{"compound": "18R-zinc(II) sulfide", "method": "DFT-PBE", "cell length a [angstrom]": 3.849, "cell parameter along the c axis [angstrom]": 56.65, "crystallographic density Dx [g/cc]": 4.007, "average distance from each atom to its closest neighbor [angstrom]": 2.358, "shortest center-to-vertex distance in the S coordination polyhedron [angstrom]": 2.357, "maximum first-shell bond length around sulfur [angstrom]": 2.362, "experiment": "a = 3.82, c = 65.52 Å (21R); ZnS (wurtzite, P63mc): density 4.09 g/cm³ (natural mineral)"}
{"compound": "tetragonal MoPd₂NiGe₂", "space_group": "No. 115", "method": "DFT-PBE", "formation energy per atom [eV per atom]": -0.15}
{"compound": "CaPbTi2O6", "space_group": "P4/mmm", "method": "DFT-PBE", "cell length a [angstrom]": 3.922, "cell parameter along the c axis [angstrom]": 7.858, "crystallographic density Dx [g/cc]": 6.031, "average distance from each atom to its closest neighbor [angstrom]": 2.110}
{"compound": "SrMn2As2", "space_group": "P-3m1", "system": "-1% biaxial strain in the (0001) plane", "method": "DFT-PBEsol", "remark": "not the ground state", "cell length a [angstrom]": 3.922, "cell parameter along the c axis [angstrom]": 7.297, "crystallographic density Dx [g/cc]": 5.933, "average distance from each atom to its closest neighbor [angstrom]": 2.510, "shortest center-to-vertex distance in the Mn coordination polyhedron [angstrom]": 2.370, "maximum first-shell bond length around manganese [angstrom]": 2.399, "experiment": "SrMn2As2 (trigonal, corrugated honeycomb Mn layers, P-3m1): a = 4.29, c = 7.24 Å (single crystal, 5 K, single-crystal neutron diffraction)"}
{"compound": "hexagonal WMoS₄", "space_group": "No. 187", "method": "DFT (LDA)", "volume [Å³ per atom]": 16.9}
{"compound": "cubic CdAs", "space_group": "No. 225", "method": "DFT-PBE", "formation energy per atom [eV per atom]": 0.12}
{"compound": "monoclinic ScInGa₂O₆", "space_group": "No. 8", "system": "+2% isotropic strain within the (001) plane", "method": "MACE-MPA-0 (machine-learned potential)", "volume [Å³ per atom]": 12.8}
{"compound": "orthorhombic Ir₂NiAgAl₄", "space_group": "No. 65", "method": "DFT-r2SCAN", "remark": "doubtful: it includes the strain energy of another functional's geometry", "formation energy per atom [eV per atom]": -0.67}
{"compound": "hexagonal InGaTe₂", "space_group": "No. 187", "method": "HSE06@PBE", "calculated minimum vertical band gap [eV]": 0.748}
{"compound": "monoclinic Ge₂BiSbTe₅", "space_group": "No. 8", "system": "+1.6% (001) biaxial strain, out-of-plane dimension fixed", "method": "PET-MAD-S 1.6 (machine-learned potential)", "E_strain [meV atom⁻¹]": 3.855, "mean in-plane normal stress in the tension-positive convention [GPa]": 1.155}
{"compound": "orthorhombic TiMo₂ReS₈", "space_group": "No. 25", "method": "r2SCAN+SOC", "DOS within ~0.4 eV of EF [states/eV per atom]": 0.397}
{"compound": "tetragonal Pt₂GeSi", "space_group": "No. 123", "system": "at p = 8 GPa", "method": "DFT (LDA)", "DOS within ~0.2 eV of EF [states/eV per atom]": 0.474, "average vF [10⁵ m/s]": 6.958}
{"compound": "tetragonal TaCo₂Al", "space_group": "No. 123", "method": "EAM (force field)", "remark": "doubtful: it relaxed to a cell whose proportions differ from the given one's by over 8%", "lowest zone-center optical phonon frequency (negative if imaginary) [cm⁻¹]": -74.34}
{"compound": "ZrMoS4", "system": "sheet, +2.4% biaxial strain in its plane", "method": "DFT-PBE", "E_strain [meV atom⁻¹]": 14.54, "average in-plane stress σ2D (+ tensile, − compressive) [N/m]": 2.791}
{"compound": "tetragonal zirconium germanate", "space_group": "No. 119", "system": "at p = 2 GPa", "method": "DFT-PBEsol", "volume [Å³ per atom]": 12.3, "experiment": "ZrGeO4 (I41/a) at ambient pressure: volume 10.41 Å³/atom (diffraction)"}
{"compound": "BiSbSeTe₂", "system": "free-standing 2D crystal, strained +4% along both in-plane axes", "method": "rVV10", "calculated energy gap [eV]": 0.36}
{"compound": "wurtzite BP", "space_group": "P63mc", "system": "+3% uniaxial strain along [11-20], other dimensions held", "method": "DFT-HSE06", "calculated energy gap [eV]": 1.43, "experiment": "unstrained BP (F-43m): band gap 2.0 eV (298 K)"}
{"compound": "rhombohedral Mg₄Sn₂SiGeO₁₂", "space_group": "No. 146", "method": "rigid-ion Morse (force field)", "lowest zone-center optical phonon frequency (negative if imaginary) [cm⁻¹]": 132.5}
{"compound": "tetragonal BaSrHf₂O₆", "space_group": "No. 123", "system": "+1% isotropic strain within the (100) plane", "method": "SevenNet-0 (machine-learned potential)", "E_strain [meV atom⁻¹]": 3.159, "mean in-plane normal stress in the tension-positive convention [GPa]": 3.421}
{"compound": "monoclinic Co₄Ni₄Si₃Ge", "space_group": "No. 6", "system": "-2% strain applied along the [010] axis", "method": "DFT-PBEsol", "remark": "doubtful", "DOS within ~0.4 eV of EF [states/eV per atom]": 0.770}
{"compound": "monoclinic CoNi₃Ge₂Si₂", "space_group": "No. 6", "system": "+2.4% (001) biaxial strain, out-of-plane dimension fixed", "method": "DFT-PBEsol", "DOS within ~0.2 eV of EF [states/eV per atom]": 0.305, "E_strain [meV atom⁻¹]": 16.97, "mean in-plane normal stress in the tension-positive convention [GPa]": 8.718}
{"compound": "rhombohedral CeY", "space_group": "No. 166", "method": "DFT-PBE", "formation energy per atom [eV per atom]": 0.10}
{"compound": "thortveitite-type indium germanate", "system": "at p = 10 GPa", "method": "HSE06@PBE", "calculated energy gap [eV]": 4.13, "experiment": "In2Ge2O7 (C2/m) at ambient pressure: band gap 4.43 eV"}
{"compound": "rhombohedral K₄Cl₃Br", "space_group": "No. 166", "method": "PBE+D3", "volume [Å³ per atom]": 34.0}
{"compound": "trigonal W₄Se₅Te₃", "space_group": "No. 156", "system": "-1.5% strain applied along the [11̄00] axis", "method": "PBE+D3(BJ)", "cell length a [angstrom]": 3.318, "cell parameter along the c axis [angstrom]": 26.34, "crystallographic density Dx [g/cc]": 9.919, "average distance from each atom to its closest neighbor [angstrom]": 2.588, "shortest center-to-vertex distance in the Te coordination polyhedron [angstrom]": 2.691, "maximum first-shell bond length around tellurium [angstrom]": 2.709}
{"compound": "zinc-blende cadmium(II) sulfide", "space_group": "No. 216", "method": "DFT-r2SCAN", "bulk modulus B0 [GPa]": 61, "experiment": "CdS (P63mc): bulk modulus 62 GPa"}
{"compound": "monoclinic WCr₃O₁₂", "space_group": "No. 6", "system": "+1.5% isotropic strain within the (001) plane", "method": "rVV10", "maximum first-shell bond length around tungsten [angstrom]": 1.926, "relative change in the (001) interplanar spacing [%]": -2.180}
{"compound": "Al4TeSeS2", "space_group": "P3m1", "method": "PET-OMAD-S+D3(BJ) (machine-learned potential)", "volume [Å³ per atom]": 23.0}
{"compound": "orthorhombic selenium", "space_group": "No. 51", "method": "LDA (VWN)", "calculated energy gap [eV]": 0.00, "experiment": "Se (P3121): band gap 1.8 eV (0 K)"}
{"compound": "monoclinic CuInBr₄", "space_group": "No. 10", "method": "DFT (LDA)", "shear modulus (VRH average) [GPa]": 10.69, "VRH-averaged elastic modulus E [GPa]": 28.09, "ν_VRH": 0.314}
{"compound": "orthorhombic Au₂PbP₂", "space_group": "No. 63", "system": "-1.5% isotropic strain within the (010) plane", "method": "DFT-PBE", "maximum first-shell bond length around phosphorus [angstrom]": 2.376, "relative change in the (010) interplanar spacing [%]": 0.777}
{"compound": "fcc iridium", "method": "DFT-PBEsol", "DOS(EF) [states/eV per atom]": 0.920, "average vF [10⁵ m/s]": 7.998, "shear modulus (VRH average) [GPa]": 242.5, "VRH-averaged elastic modulus E [GPa]": 603.0, "stiffness matrix element C11 [GPa]": 648.7, "stiffness matrix element C12 [GPa]": 262.4, "experiment": "shear modulus 208.88 GPa (A1 (fcc)), Young's modulus 517 GPa (fcc, 293 K, static), C11 580 GPa (fcc, 298 K), C12 242 GPa (single crystal, 300 K)"}